Simulation summary

CoWP (Pnma), +1.2% biaxial strain in the (001) plane by PET-OMat-S (machine-learned potential) => cell volume per atom 12.4 Å³ per atom
Hf3SnS8, 2D form, on the lattice of SnPt3S8 by HSEsol => calculated band-gap energy 0.84 eV
ordered Ge0.5Si0.5C (P3m1), +1.2% biaxial strain in the (11-20) plane by GFN1-xTB (tight binding) => cell volume per atom 12.0 Å³ per atom
ordered NbAs0.5P0.5 (Cc), -0.8% biaxial strain in the (001) plane by MACE-MPA-0 (machine-learned potential) => cell volume per atom 16.3 Å³ per atom
27R-silicon carbide, -2.4% uniaxial strain along [1-100], other dimensions held by GFN1-xTB (tight binding) => me* 0.57 m0; vs expt.: unstrained SiC (alpha, wurtzite, P63mc): electron mass 0.6 m_e (300 K)
beta-titanium by MACE-MPA-0 (machine-learned potential) => C11 71.18 GPa, C12 94.94 GPa, C44 31.87 GPa
ordered AlP0.8As0.2 (I-4), -3% biaxial strain in the (001) plane, other dimensions held by DFT (PBEsol) => me* 0.31 m0
strontium plumbate (Imma) by vdW-DF-cx (remark: doubtful) => hole effective mass mh* harmonically averaged over directions 1.259 m0
CdInS2Br (C2/m) by DFT (PBE) (remark: without LO-TO splitting) => ω_max(Γ) 271 cm^-1
ordered AlSe0.75S0.25 (P3m1), on the lattice of Ga4Se3S by GW (G0W0@PBE) => calculated band-gap energy 1.78 eV
Pb3C2Ge (C2221) by MACE-MPA-0 (machine-learned potential) (remark: without LO-TO splitting) => ω_max(Γ) 393 cm^-1
Sc2BiAlO6 (P-6m2) by SevenNet-l3i5 (machine-learned potential) => cell volume per atom 13.1 Å³ per atom
LiCo6Bi4 (P-6m2) by MACE-MPA-0 (machine-learned potential) => cell volume per atom 17.1 Å³ per atom
GaAlNSb (R3m) by DFT (LDA) => density of states within about 0.2 eV of the Fermi energy 0.244 states/eV per atom
hafnium germanate (I-4m2) by DFT (LDA) => cell volume per atom 12.0 Å³ per atom; vs expt.: HfGeO4 (I41/a): volume 10.34 Å³/atom (diffraction)
Ni3Zn (Pm-3m) by DFT (PBEsol) (remark: without LO-TO splitting) => ω_max(Γ) 284 cm^-1
titanium nitride, on the lattice of InN by RPBE => calculated band-gap energy 0.00 eV; vs expt.: unstrained TiN (phase not stated): band gap 0 eV (metallic, no gap)
ordered LiAlSi0.5Ge1.5O6 (P1), +1.6% uniaxial strain along [100] by PET-OMat-S (machine-learned potential) => elastic strain energy 1.382 meV/atom, σ (uniaxial, tension positive) 2.552 GPa
silica (C2/c), -4.5% uniaxial strain along [010] by PBE+D3(BJ) (remark: doubtful) => hole effective mass mh* harmonically averaged over directions 3.581 m0
ordered Ga0.75Al0.25As (P-4m2) by PET-OMAD-S (machine-learned potential) => minimum optical phonon frequency ω_min at the Γ point (imaginary modes negative) 63.52 cm^-1
Nb3ZrN4 (Pm-3m) by revPBE => calculated band-gap energy 0.00 eV
Mo2ReS6, 2D form by rSCAN (remark: doubtful: it includes the strain energy of another functional's geometry) => ΔEf -0.78 eV atom⁻¹
SnNbGe2 (P-4m2) by MACE-MPA-0 (machine-learned potential) => ΔEf 0.47 eV atom⁻¹
MgZnO2 (R3m), -2.25% biaxial strain in the (10-10) plane by PBEsol+D3(BJ) => me* 0.24 m0